First-principles data

| Crystal | Space group | Case | measured | Theory | Remark | Volume per atom [Å³ per atom] |
|---|---|---|---|---|---|---|
| InTiAl2Sb4 | I-4 | - | - | HSE06 | - | 31.5 |
| MoNb6Pd | I4/mmm | - | - | PET-MAD-S 1.6 (machine-learned potential) | - | 17.4 |
| Cs2MgH4 | I4/mmm | -0.8% [100] uniaxial strain | unstrained Cs2MgH4 (Pnma): volume 23.59 Å³/atom (diffraction) | PBEsol | - | 18.7 |
| Ga4AlSb2As3 | R3m | - | - | r2SCAN | - | 25.3 |
| Zn2SnGeP4 | I-4 | - | - | r2SCAN+rVV10 | - | 21.0 |
| TeSe2 | C2 | - | - | optPBE-vdW | - | 30.0 |
| Ba2SrRe2O8 | R-3m | - | - | HSE06 | not the ground state | 16.8 |
| Ba3HfTiSnO9 | P3m1 | - | - | mBEEF | - | 13.8 |
| Ta7Cr | Cmmm | - | - | HSE06 | - | 17.3 |
| infinite-layer SrCuO2 | P4/mmm | +0.75% uniaxial strain along [100] | - | mBEEF | - | 13.6 |
| 4H-SiC | P63mc | P = 15 GPa | SiC (R3m) at ambient pressure: volume 10.33 Å³/atom (diffraction) | MEAM (force field) | - | 9.8 |
| Cd2HgS2Te | Imm2 | +3% isotropic strain within the (010) plane | - | HSE06 | - | 29.5 |
| MgMo2O4 | Fd-3m | P = 6 GPa | - | r2SCAN+SOC | - | 10.8 |
| NbSe2Br2 | P-1 | - | volume 26.08 Å³/atom (293 K, diffraction) | SevenNet-l3i5+D3(BJ) (machine-learned potential) | - | 25.6 |
| ScTiAg8 | P4/m | - | - | r2SCAN | - | 17.3 |
| LaHfPd2Ga2 | P-3m1 | - | - | PBEsol | - | 19.6 |
| BeTe | F-43m | - | - | vdW-DF-cx | - | 22.5 |
| thortveitite-type Y2Si2O7 | - | - | volume 12.92 Å³/atom (280 K, diffraction) | PET-OMAD-S (machine-learned potential) | - | 13.0 |
| PtO | P42/mmc | - | volume 12.34 Å³/atom (diffraction) | r2SCAN | doubtful: two programs disagree under PBEsol | 13.0 |
| Mg4NbS5 | I4/m | - | - | r2SCAN | - | 17.3 |
| SrC2-I | - | - | volume 19.09 Å³/atom (diffraction) | PBEsol+D3(BJ) | - | 18.2 |
| Rb2KTlBr4 | P2/m | - | - | HSE06 | - | 40.1 |
| Sc4InGeC2 | P-6m2 | - | - | HSE12s | - | 17.6 |
| TaAg2Cu3 | P4mm | P = 4 GPa | - | TM | - | 13.9 |
| WMoGeSi3 | Amm2 | - | - | HSEsol | - | 13.5 |
| Au2SbCuIn2 | P-4m2 | - | - | r2SCAN | - | 22.4 |
| skippenite (Bi2Se2Te) | R-3m | P = 3 GPa | Bi2Se2Te (R-3m) at ambient pressure: volume 29.43 Å³/atom (diffraction) | r2SCAN+D3(BJ) | - | 28.8 |
| AgIn2Sn2 | Fmm2 | - | - | vdW-DF | - | 28.1 |
| Ta8Al | I4/mmm | +0.5% isotropic strain within the (001) plane | - | r2SCAN+SOC | - | 17.9 |
| MnFe2In | Fm-3m | - | - | PBEsol | - | 12.7 |
| ordered Sn0.5Ge0.25Si0.25 | P-4m2 | P = 2 GPa | - | PBEsol | - | 26.9 |
| Y2Si2CN6 | Immm | - | - | r2SCAN | - | 16.1 |